First-principles data

Q: What does hybrid DFT (HSE06) give for Hf2InTe4 [P2/m] (uniaxial [010] strain of +2%)?
A: The density of electronic states g(E) within roughly 0.2 eV on either side of the Fermi level is 0.326 states/eV per atom, the strain energy is 2.439 meV/atom and the uniaxial tensile stress (negative in compression) is 1.169 GPa.

Task: estimate the DFT-PBEsol result for NbRuCoAl9 [R3].
Answer: V/N 15 Å³ per atom

Task: estimate the DFT (LDA) result for BaAgPO4 [P-421m] (remark: doubtful: it includes the strain energy of another functional's geometry).
Answer: E − E(I-4 ordering) 68.20 meV/atom

Q: What does DFT (r2SCAN) give for YScN2 [C2/m]?
A: The ρ is 5.130 g/cm^3, the mean NN distance is 2.302 Å, the a is 5.772 Å, the b lattice parameter is 10.02 Å, the length of lattice vector c is 5.754 Å and the cell angle beta (conventional cell) is 109.1 °.

Task: estimate the SevenNet-l3i5 (machine-learned potential) result for ScGa2Al2 [I4/mmm].
Answer: B_0 71 GPa

Task: estimate the PET-OMat-S (machine-learned potential) result for Ni7AuIn4 [P-6m2].
Answer: V/N 15 Å³ per atom

Task: estimate the DFT-PBEsol result for RbInI4O12 [C2].
Answer: calculated bandgap energy 3.1 eV

Q: What does DFT (r2SCAN) give for α-cristobalite GeO2 [P41212]?
A: The V/N is 15 Å³ per atom.
In experiments on GeO2 (P42/mnm), the volume is 9.21 Å³/atom (diffraction).

Task: estimate the rVV10 result for C14H24N2NiO15P4 [C2/c] (at 2 GPa) (remark: without LO-TO splitting).
Answer: top zone-centre optical mode 3243 cm-1

Task: estimate the PET-OMat-S (machine-learned potential) result for CoNi7 [I4/mmm].
Answer: Hill-averaged shear modulus G_H 95.58 GPa, modulus of elasticity (Hill average) 247.2 GPa, elastic modulus C11 277.4 GPa, elastic modulus C12 159.5 GPa, elastic modulus C13 160.6 GPa and elastic modulus C33 278.4 GPa

Task: estimate the r2SCAN+D3(BJ) result for Pb4H6Cl10Si4 [P-1] (uniaxial [100] strain of -3.6%).
Answer: strain energy 1.662 meV/atom and uniaxial tensile stress (negative in compression) -0.506 GPa

Task: estimate the DFT-PBEsol result for B2 MnPd [Pm-3m] (remark: not the ground state).
Answer: a 3.069 Å, ρ 9.268 g/cm^3, mean NN distance 2.658 Å, minimum first-shell coordination distance d_min of Mn 2.658 Å and d_max from Mn to its first coordination shell 2.658 Å
Experiment gives MnPd (Pm-3m) a = 3.16 Å (β, CsCl type, approximate).

Task: estimate the PBE0 result for orthorhombic inverse perovskite Ca3SiO [Pnma] (uniaxial [100] strain of -2.25%).
Answer: calculated lowest direct bandgap 1.159 eV
Measurements on unstrained Ca3SiO (Pnma) find a band gap of 0.87 eV (powder, diffuse reflectance).

Q: What does PET-OMat-S (machine-learned potential) give for NbSi7C8 [P3m1]?
A: The B_0 is 202 GPa.

Q: What does DFT (r2SCAN) give for RuTiTaO6 [P42nm] (-1.5% (001) biaxial strain)?
A: The V/N is 11 Å³ per atom.

Q: What does hybrid DFT (HSE06) give for corundum-type In2O3 (uniaxial [1-100] strain of -3%) (remark: doubtful)?
A: The directionally averaged hole effective mass (harmonic mean) is 1.370 m₀.

Q: What does DFT-PBEsol give for La3Cu [Pnma] (+1.5% biaxial strain in the (001) plane)?
A: The V/N is 30 Å³ per atom.

Task: estimate the MACE-MPA-0 (machine-learned potential) result for W3Se4 [R-3].
Answer: V/N 22 Å³ per atom

Task: estimate the revTPSS result for SnTiSe4 [P-42c].
Answer: formation energy per atom -0.6 eV/atom

Task: estimate the DFT (r2SCAN) result for Ba3IrO6 [C2/m] (+2.4% (010) biaxial strain) (remark: doubtful: two programs disagree under PBEsol).
Answer: highest spin magnetic moment among all atomic sites 1.651 μ_B and strain energy 8.084 meV/atom

Q: What does MS2 give for Al3GaO4 [C2]?
A: The directionally averaged hole effective mass (harmonic mean) is 1.093 m₀.

Task: estimate the PET-OMat-S (machine-learned potential) result for Co3Ni2Cu [P4mm].
Answer: formation energy per atom 0.1 eV/atom

Q: What does MACE-MPA-0 (machine-learned potential) give for MgSiO3 [P21/c] (+1% (100) biaxial strain)?
A: The V/N is 11 Å³ per atom.
In the lab, unstrained MgSiO3 (Pbca) shows a volume of 10.41 Å³/atom (diffraction).

Q: What does hybrid DFT (HSE06) give for Ag2CdSnTe4 [I-42m]?
A: The calculated lowest direct bandgap is 0.568 eV and the median optical transition energy E_med is 3.694 eV.

Q: What does hybrid DFT (HSE06) give for Sr2LuBiO6 [C2/m]?
A: The minimum first-shell coordination distance d_min of Lu is 2.194 Å and the d_max from Lu to its first coordination shell is 2.214 Å.

Task: estimate the hybrid DFT (HSE06) result for Sc2O3 [Pbca] (+2.4% (100) biaxial strain).
Answer: calculated lowest direct bandgap 5.768 eV, strain energy 12.76 meV/atom and mean in-plane stress σ_∥ (positive = tensile) 7.192 GPa
In the lab, unstrained Sc2O3 (Ia-3) shows a band gap of 5.9 eV (single crystal).

Task: estimate the DFT (LDA) result for CsBiSe2 [R3m].
Answer: Hill-averaged shear modulus G_H 19.97 GPa, modulus of elasticity (Hill average) 51.18 GPa, elastic modulus C11 59.92 GPa, elastic modulus C12 25.50 GPa and elastic modulus C13 27.29 GPa

Task: estimate the PET-OMat-S (machine-learned potential) result for CsTaI6 [C2/m].
Answer: V/N 53 Å³ per atom

Q: What does optB86b-vdW give for Ta2Re4W [C2/m]?
A: The formation energy per atom is -0.1 eV/atom.

Q: What does DFT (r2SCAN) give for Mg3ZnSe3Te [Pm]?
A: The calculated lowest direct bandgap is 2.569 eV.

Task: estimate the GAM result for Sn6Ge7C3 [Pm].
Answer: calculated bandgap energy 0.0 eV

Task: estimate the hybrid DFT (HSE06) result for Sc2SeTe2 [R-3m].
Answer: calculated bandgap energy 0.8 eV